Calculations on Y5BS4 [C2/m] with DFT (r2SCAN) yield a bulk modulus of 91 GPa.
Calculations on PSr2 [Fd-3m] with DFT (r2SCAN) yield a bulk modulus of 20 GPa.
With DFT (r2SCAN), we obtain for Er2GeO5 [P2_1/c] a bulk modulus of 133 GPa.
Calculations on Ni3Sn-type Mn3Sn with DFT (r2SCAN) yield a bulk modulus of 76 GPa. Experiment gives it a bulk modulus of 64.5 GPa (hexagonal kagome, antiferromagnetic, single crystal, 300 K, resonant ultrasound spectroscopy).